According to HSE, Al1 Au1 S2 (P42/m, No. 84) has a volume of 29.4 Å³/atom.
At the GGA-PBEsol level, La2CdPtO6 (R-3) (-1.2% uniaxial strain along [1-100]) shows a volume of 13.5 Å³/atom.
At the HSE level, Mn1 Ni1 O7 V2 (C2, No. 5) (remark: not the ground state; doubtful: it relaxed to a cell whose proportions differ from the given one's by over 8%) shows a volume of 12.4 Å³/atom.
According to HSE, Hf1 Mn2 Zn3 (P4/mmm, No. 123) has a volume of 16.4 Å³/atom.
At the CHGNet 0.3.0+D3(BJ) (machine-learned potential) level, Ag2 Mg1 Se4 Zr1 (I-4, No. 82) (under biaxial strain of +3.6% in the (001) plane) shows a volume of 27.1 Å³/atom.
According to r²SCAN, NaSn2As2 (R-3m) (-0.75% uniaxial strain along [1-100]) has a volume of 25.9 Å³/atom. As measured, unstrained NaSn2As2 (R-3m) has a volume of 25.55 Å³/atom (diffraction).
At the HISS level, O6 Sr2 Ti1 W1 (C2/m, No. 12) (under uniaxial strain of -1.6% in the [100] direction) shows a volume of 12.0 Å³/atom.
At the GGA-PBEsol level, Fe2 Hf1 O6 Sr1 (P-6m2, No. 187) shows a volume of 13.5 Å³/atom.
At the r²SCAN level, Ge1 Mg4 O8 Si1 (F-43m, No. 216) (under biaxial strain of +1.5% in the (001) plane) shows a volume of 9.9 Å³/atom.
According to MACE-MPA-0 (machine-learned potential), Co1 S4 Ti2 (C2/m, No. 12) has a volume of 15.9 Å³/atom.
According to PET-OMat-S (machine-learned potential), Cr5 Rb1 S8 (C2/m, No. 12) (under biaxial strain of +1.5% in the (001) plane) has a volume of 19.5 Å³/atom. In the lab, unstrained Cr5 Rb1 S8 (C2/m) shows a volume of 18.40 Å³/atom (diffraction).
According to GGA-PBEsol, Cu1 Hf1 Sn1 (P-62m, No. 189) has a volume of 18.1 Å³/atom.
At the PET-MAD-S 1.6+D3(BJ) (machine-learned potential) level, C6 F1 I2 N3 O6 (C2, No. 5) (under uniaxial strain of -1% in the [001] direction) shows a volume of 16.2 Å³/atom.
According to HSE, Cu1 Hf1 Ir1 (Cmcm, No. 63) has a volume of 16.2 Å³/atom.
At the CHGNet 0.3.0 (machine-learned potential) level, Fe2 Mn1 Ni5 Pt2 (P4/mmm, No. 123) (under uniaxial strain of +1% in the [100] direction) shows a volume of 12.3 Å³/atom.
According to rev-vdW-DF2, S1 Se5 Sn1 Zr2 (Cm, No. 8) has a volume of 25.3 Å³/atom.
At the GGA-PBEsol level, Ag3 Cd6 Sr1 Zn1 (Amm2, No. 38) (at a pressure of 2 GPa) shows a volume of 20.7 Å³/atom.
According to PET-OMat-S (machine-learned potential), Co8 Fe1 (I4/mmm, No. 139) (under uniaxial strain of +0.8% in the [100] direction) has a volume of 11.0 Å³/atom.
According to rev-vdW-DF2, C1 F5 N1 S2 (P-1, No. 2) (under biaxial strain of -1% in the (100) plane) has a volume of 15.0 Å³/atom. Experiment gives unstrained C1 F5 N1 S2 (P-1) a volume of 15.72 Å³/atom (diffraction).
According to LDA, Ag1 Ca1 Pb2 (P4/nmm, No. 129) has a volume of 24.9 Å³/atom.
At the PET-OMAD-S (machine-learned potential) level, Hg2ZnSb2 (P3m1) (-0.5% biaxial strain in the (0001) plane) shows a volume of 24.9 Å³/atom.
According to r²SCAN, Hf2Zr7C6 (P1) has a volume of 15.5 Å³/atom.
At the HSE level, InSiO3 (P-31m) (-1% uniaxial strain along [1-100]) shows a volume of 13.5 Å³/atom.
At the r²SCAN+rVV10 level, Se5 Ta1 Te3 W3 (P3m1, No. 156) shows a volume of 23.1 Å³/atom.
According to MS-PBEl, Ag1 Al3 Bi2 Se2 (P-4m2, No. 115) (at a pressure of 3 GPa) has a volume of 27.2 Å³/atom.
According to HSE, PdIn6 (P4/mmm) has a volume of 24.8 Å³/atom.
At the PET-MAD-S 1.6 (machine-learned potential) level, hexagonal MoP shows a volume of 14.4 Å³/atom. When it is measured, the volume is 14.35 Å³/atom (diffraction).
According to GGA-PBEsol, In2AlBP4 (Amm2) has a volume of 20.2 Å³/atom.
According to LDA, Ag1 Cl6 Rb1 Si1 (P312, No. 149) has a volume of 26.6 Å³/atom.
At the rVV10 level, C12H8AgN5O3 (C2, No. 5) (at a pressure of 1 GPa) shows a volume of 10.2 Å³/atom. When C12H8AgN5O3 (C2) at ambient pressure is measured, the volume is 11.46 Å³/atom (293 K, diffraction).
At the r²SCAN level, Hg2Zn5S7 (I-4m2) (-3% biaxial strain in the (001) plane) shows a volume of 20.7 Å³/atom.
At the GGA-PBEsol level, Hg3 Se3 Te1 Zn1 (Pm, No. 6) shows a volume of 28.5 Å³/atom.